Simulation summary

crystal  space group  case  method  volume per atom [Å³ per atom]  measured
potassium fluoride  Fm-3m, no. 225  -  DFT (LDA)  17  volume 19.11 Å³/atom (diffraction)
cubic perovskite YRh3B  -  -  DFT (PBEsol)  14  volume 14.44 Å³/atom (diffraction)
SrGaSiH  P3m1, no. 156  ε_biax = -2% in the (0001) plane  DFT (PBE)  19  unstrained SrGaSiH (P3m1): volume 19.00 Å³/atom (diffraction)
diamond (carbon)  -  ε_biax = -0.8% in the (001) plane  AIREBO (force field)  6  unstrained C (Fd-3m): volume 5.67 Å³/atom (303 K, diffraction)
SrAg5  P6/mmm  -  DFT (PBEsol)  21  volume 21.47 Å³/atom (diffraction)
IrRhAl2  P4/mmm, no. 123  -  DFT (PBEsol)  13  -
NaLiCo2O4  R-3m, no. 166  superlattice period 1 + 1  DFT (PBEsol)  9  -
LaMo2B2  I4/mmm  -  optB88-vdW  16  -